At the r2SCAN level, orthorhombic La15MoO16Se4S8 (001) (space group Pmm2, No. 25) (remark: may be polar) shows a surface energy per unit area of 0.9 J/m2.
At the r²SCAN+U level, rhombohedral Cd2Fe3RhO8 (space group R-3m, No. 166) shows a B_0 of 175 GPa.
At the HSE06 level, rhombohedral K2SnMo2O8 (space group R3m, No. 160) shows a computed E_g^dir of 3.69 eV, a computed electronic band gap E_g with SOC included of 3.61 eV, a mass density of 3.89 g/cc and an energy relative to competing phases of 57 meV/atom.
At the r2SCAN level, the (31-1) surface of AlWO4 (space group C2/m) shows a surface energy per unit area of 1.5 J/m2.
According to r2SCAN, a neutral C-site vacancy in hexagonal Zr4AlC2 (space group P6_3/mmc, No. 194) has a M_tot(with vacancy) − M_tot(pristine) of 0.00 μB.
According to r2SCAN, orthorhombic TiSeS (space group Imma, No. 74) has a mean atomic volume of 21 Å³/atom.
At the r2SCAN level, the (0001) surface of trigonal Ti3N4 (trititanium tetranitride) (space group P-3m1, No. 164) shows a r2SCAN-calculated energy of nondissociative adsorption of H2O of -0.13 eV.
At the r2SCAN level, the (010) surface of triclinic Ba2V2O7 (barium divanadate) (space group P-1, No. 2) shows an IP of 7.0 eV.
At the r2SCAN level, LuHf2Ta4N8 (space group Cmcm) shows a B_0 of 278 GPa.
According to r2SCAN, orthorhombic manganese germanium nitride (110) (remark: may be polar) has a surface energy per unit area of 1.7 J/m2.
According to r2SCAN, rhombohedral CeIn7(BO3)8 (space group R-3, No. 148) has a mass density of 5.41 g/cc, an energy relative to competing phases of 16 meV/atom and an E_coh per atom of 5.86 eV atom⁻¹.
At the r²SCAN+rVV10 level, tetragonal Zn2AsCl (space group P4_12_12, No. 92) shows a magnetic moment of 0.0 Bohr magnetons per atom.
According to r2SCAN, monoclinic MoIr2 (space group P2_1/m, No. 11) has a mean formation energy of a set of vacancies of 2.51 eV.
According to r2SCAN, monoclinic Y7Cr8O24 (space group Cm, No. 8) (remark: the magnetic order is undecided) has a highest magnetic moment on any atom of 2.32 μB, a magnetization of 0.25 T and an energy of the lowest non-ferromagnetic order relative to the ferromagnetic state of -9 meV per magnetic atom.
At the HSE06 level, SiTe3O8 (space group Ia-3) shows a formation energy per atom of -1.3 eV atom⁻¹.
At the r2SCAN level, a neutral N vacancy in CaZrN2 (space group C2/c) shows a M_tot(with vacancy) − M_tot(pristine) of 0.00 μB.
According to r2SCAN, orthorhombic Mo5InB5 (space group Cmmm, No. 65) has a mean atomic volume of 12 Å³/atom.
According to r2SCAN, cubic W2Be3Si (311) (space group P4_332, No. 212) has a surface energy per unit area of 2.7 J/m2.
According to the study of doping limits (r²SCAN, against HSE06's band edges), Mg4RuO5 (space group C2/m) has an upper limit of the Fermi level under n-type doping, measured down from the CBM of 3.43 eV.
At the r²SCAN+rVV10 level, Ag2SnCl6 (space group R-3) shows a mass density of 4.22 g/cc, an energy relative to competing phases of -38 meV/atom and an E_coh per atom of 2.96 eV atom⁻¹.
At the r2SCAN level, hexagonal HfMoC2 (space group P6_3/mmc, No. 194) shows a B_0 of 305 GPa.
At the r2SCAN level, NiFe2AsTe2 (space group Pm) shows a G of 12 GPa and a modulus of elasticity of 30 GPa.
At the the study of a defect in DD-RSH-CAM (in r²SCAN+rVV10's lattice) level, H at an interstitial site in monoclinic (N2)(N2O4) (space group P2_1/c, No. 14) shows an E_C − E_D of interstitial hydrogen (DD-RSH-CAM) of 5.62 eV, an E_A − E_VBM of the defect (DD-RSH-CAM) of 7.01 eV, a depth of the deepest CTL from the closest band edge (DD-RSH-CAM functional) of 3.07 eV and a DD-RSH-CAM formation energy of H_i⁺ at the VBM referenced to H2 gas of -3.31 eV.
At the r2SCAN level, triclinic TlSr2ScV2O10 (space group P-1, No. 2) shows a B_0 of 86 GPa.
According to r2SCAN, hexagonal BP (boron monophosphide) (space group P6_3mc, No. 186) has a B_0 of 170 GPa. Experiment gives BP (zinc blende, F-43m) a bulk modulus of 174 GPa (powder, 300 K, XRD in diamond anvil cell).
According to r2SCAN, hexagonal InTi3N2 (space group P6_3/mmc, No. 194) has a formation energy per atom of -1.4 eV atom⁻¹.
At the r2SCAN level, HfGaSn (space group P4/nmm) shows a mass density of 9.63 g/cc, an E_coh per atom of 4.29 eV atom⁻¹ and a D(E_F) of 0.391 per eV per atom.
According to optB86b-vdW, triclinic AuSb16F47 (space group P1, No. 1) (non-spin-polarized) has a formation energy per atom of -2.3 eV atom⁻¹.
At the r²SCAN+rVV10 level, cubic PdGe4O4 (space group F-43m, No. 216) shows a mean atomic volume of 24 Å³/atom.
At the r2SCAN level, Ti5V4C6 (space group C2/m) shows a mass density of 5.18 g/cc, an energy relative to competing phases of 38 meV/atom, an E_coh per atom of 6.63 eV atom⁻¹ and a D(E_F) of 0.28 per eV per atom.
At the HSE06 level, monoclinic In8Ga16AsN23 (space group Pm, No. 6) shows a computed band-gap energy of 1.7 eV.
According to PBEsol, tetragonal BaZn2Ga2N4 (space group P4_2/m, No. 84) has a mass density of 6.62 g/cc and an energy relative to competing phases of 69 meV/atom.